Computed values

Q: What does PET-OMat-S (machine-learned potential) give for AlB2P3 (P3m1)?
A: The lattice thermal conductivity (κ_xx + κ_yy + κ_zz)/3 at 300 K is 63.14 W/(m K), the κ_lat ⊥ c at 300 K is 74.23 W/(m K), the κ_ph ∥ c at 300 K is 40.96 W/(m K) and the lattice thermal conductivity (κ_xx + κ_yy + κ_zz)/3 at 300 K with one isotope per element is 64.82 W/(m K).

Q: What does DFT (PBEsol) give for MgCd2ZnO4 (#160)?
A: The frequency of the lowest Γ-point optical mode (negative values denote imaginary frequencies) is 30.82 cm^-1.

Task: estimate the PBEsol+DMFT result for Nb2S (#129) (+2% uniaxial strain along [110]).
Answer: largest paramagnetic-state d-shell local moment at long times 0.085 Bohr magnetons, largest unscreened (instantaneous) d-shell local moment 1.712 Bohr magnetons and quasiparticle mass renormalization 1.112

Task: estimate the PET-MAD-S 1.6+D3(BJ) (machine-learned potential) result for Lu3Se2SF3 (#155) (remark: without LO-TO splitting).
Answer: highest-frequency Γ mode without LO–TO splitting 377 cm^-1

Q: What does rev-vdW-DF2 give for PdNiCuSn (#119)?
A: The formation energy per atom is -0.25 eV per atom.

Q: What does DFT (r2SCAN) give for Sr2P2O2S3 (#12)?
A: The formation energy per atom is -1.64 eV per atom.

Q: What does LAK give for Ni2CuSn (#194)?
A: The calculated E_gap is 0.00 eV.

Q: What does DFT (r2SCAN) give for Nb3Rh (#225) (remark: without LO-TO splitting)?
A: The highest-frequency Γ mode without LO–TO splitting is 227 cm^-1.

Q: What does DFT-LDA give for ZrS2Br2 (#12) (remark: doubtful: it includes the strain energy of another functional's geometry)?
A: The formation energy per atom is -1.46 eV per atom.

Task: estimate the DFT (PBEsol) result for CsTlAg2Br3Cl (#1).
Answer: hole eff. mass (directional harmonic avg.) 0.833 m0, VRH shear modulus G 3.89 GPa, E_Hill 10.41 GPa, max. Γ phonon freq. (computed cell) 277.5 cm^-1, ν_H 0.337 and longitudinal wave velocity of the polycrystalline aggregate 1.755 km/s

Q: What does rigid-ion Morse (force field) give for Mg3ZnO4 (C2/m) (at 6 GPa)?
A: The V/N is 9.1 Å³ per atom.

Task: estimate the MS-PBEl result for Ca3AuN (#221) (+2.4% uniaxial strain along [001]).
Answer: V/N 23.5 Å³ per atom
Experiment gives unstrained Ca3AuN (Pm-3m) a volume of 22.42 Å³/atom (diffraction).

Task: estimate the hybrid DFT (HSE06) result for NaAgHgSiSeTe3 (#1) (remark: doubtful: the cell and its end members may not have kept one structure).
Answer: formation energy referenced to the Cm phases of Ag2HgSiSeTe3 and Na2HgSiSeTe3 10.26 meV/atom

Q: What does DFT (r2SCAN) give for Ti4NbCo (P4/mmm)?
A: The net magnetic moment μ is 0.07 μB per atom.

Q: What does DFT (r2SCAN) give for Ge4As3P (#107)?
A: The density of electronic states g(E) within roughly 0.4 eV on either side of the Fermi level is 0.235 states/eV per atom, the max. Γ phonon freq. (computed cell) is 320.1 cm^-1 and the formation energy referenced to the I4mm phases of GeP and GeAs is 10.05 meV/atom.

Task: estimate the DFT (r2SCAN) result for ScGaAlN3 (Imm2) (-3% biaxial strain in the (001) plane, other dimensions held).
Answer: ⟨d_NN⟩ 2.030 angstrom, d_min(N–first shell) 1.993 angstrom and maximum first-shell bond length around nitrogen 2.172 angstrom

Task: estimate the OFR2 result for MnCoIrSn (Pmmm).
Answer: density of electronic states g(E) within roughly 0.2 eV on either side of the Fermi level 0.396 states/eV per atom, ⟨v_F⟩ 3.182 10⁵ m/s, near-E_F spin polarization 32.22 % and largest single-site spin moment (m_max) 3.530 Bohr magnetons

Q: What does DFT (r2SCAN) give for Pb3SnSTe3 (#160) (-1% uniaxial strain along [0001])?
A: The V/N is 31.9 Å³ per atom.

Q: What does DFT (PBEsol) give for Ba4SbICl4 (#8) (+1.5% uniaxial strain along [010], other dimensions held)?
A: The frequency of the lowest Γ-point optical mode (negative values denote imaginary frequencies) is 37.62 cm^-1, the mean clamped-ion dielectric constant is 4.310 and the orientationally averaged refractive index in the long-wavelength limit is 2.076.

Task: estimate the DFT (r2SCAN) result for HfPdCu4 (F-43m).
Answer: electron-phonon resistivity at 300 K 20.4 μΩ-cm

Q: What does r²SCAN+rVV10 give for γ-GeTe (Pnma) (+3% biaxial strain in the (001) plane) (remark: without LO-TO splitting)?
A: The highest-frequency Γ mode without LO–TO splitting is 168 cm^-1.
As measured, unstrained GeTe (rhombohedral, R3m) has a highest zone-centre phonon of 123 cm⁻¹ (A1 mode, Raman).

Task: estimate the hybrid DFT (HSE06) result for TiRh2Cu (#123).
Answer: frequency of the lowest Γ-point optical mode (negative values denote imaginary frequencies) 137.7 cm^-1

Q: What does SevenNet-l3i5 (machine-learned potential) give for PdAuIn2 (P4/mmm) (remark: doubtful: it relaxed to a cell whose proportions differ from the given one's by over 8%; without LO-TO splitting)?
A: The highest-frequency Γ mode without LO–TO splitting is 125 cm^-1.

Q: What does DFT-LDA give for CsKRbLaI6 (#146)?
A: The calculated E_gap is 3.36 eV.

Q: What does PBEsol+D3(BJ) give for monoclinic lanthanum disulfide?
A: The calculated E_gap is 0.24 eV.

Q: What does DFT (r2SCAN) give for SrCaN4 (#5) (+1% uniaxial strain along [010])?
A: The lattice constant a is 6.429 angstrom, the unit cell dimension b is 4.070 angstrom, the lattice constant c is 6.657 angstrom, the D_calc is 3.614 g/cm³, the ⟨d_NN⟩ is 1.617 angstrom and the d_min(Ca–first shell) is 2.313 angstrom.

Q: What does DFT-LDA give for PdPbS4 (C2/m)?
A: The V/N is 19.7 Å³ per atom.

Q: What does DFT (r2SCAN) give for In4AlP4As (#44) (remark: without LO-TO splitting)?
A: The highest-frequency Γ mode without LO–TO splitting is 395 cm^-1.

Q: What does DFT (PBEsol) give for ScHfRuCu (#216)?
A: The θ_D from elastic constants is 300.1 K.

Task: estimate the B3PW91 result for Cs2PdH4 (#136) (+1.2% uniaxial strain along [001]).
Answer: calculated lowest direct bandgap 4.607 eV

Q: What does MACE-MPA-0 (machine-learned potential) give for SrMn2C2 (#139)?
A: The V/N is 13.5 Å³ per atom.

Q: What does hybrid DFT (HSE06) give for yttrium orthoaluminate (#62)?
A: The calculated lowest direct bandgap is 7.364 eV.